DFT results

ordered ZnS0.5Te0.5 (space group P-4m2) (under uniaxial strain of +0.8% in the [001] direction) was studied in r2SCAN, where its lattice constant a equals 4.069 Å, its lattice constant c equals 5.772 Å, its density equals 5.047 g/cm³, its mean distance to the nearest neighbour equals 2.448 Å, its shortest distance from S to its first shell of neighbours equals 2.397 Å and its longest distance from S to its first shell of neighbours equals 2.397 Å.

Within LDA, W5Mo4 (space group I4/mmm) (at 10 GPa) is found to have a density of states within about 0.2 eV of the Fermi level of 0.521 states/eV per atom.

Within PBEsol, SrZn2F6 (space group C2/m) ((001) plane strained biaxially by -1.2%) (remark: without LO-TO splitting) is found to have a highest zone-center phonon of 458 cm-1.

Within r2SCAN, Ti3Ir (space group Immm) (remark: without LO-TO splitting) is found to have a highest zone-center phonon of 300 cm-1.

Within r2SCAN, Sr2MgCu (space group P4mm) is found to have a density of 3.449 g/cm³, a mean distance to the nearest neighbour of 3.102 Å, a lattice constant a of 3.719 Å, a lattice constant c of 9.157 Å and a mean distance from the Cu site to its 4 nearest neighbours of 2.847 Å.

Within PET-OMAD-S+D3(BJ) (machine-learned potential), gallium oxide (space group R-3) is found to have a volume of 10.0 Å³/atom. Experiment gives Ga2O3 (C2/m) a volume of 10.44 Å³/atom (273 K, diffraction).

SrCa2S3 (space group P-3m1) was studied in r2SCAN, where its volume equals 24.6 Å³/atom.

VCu2Pd (space group I4/mmm) was studied in PBEsol, where its density of states within about 0.4 eV of the Fermi level equals 0.693 states/eV per atom, its shear modulus (Hill average) equals 70.39 GPa, its Young's modulus (Hill average) equals 188.0 GPa, its highest zone-centre vibration of the computed cell equals 276.2 cm⁻¹, its energy of mixing from VCu3 and VPd3 in the P4/mmm structure equals -53.67 meV/atom and its Poisson's ratio (Hill average) equals 0.336.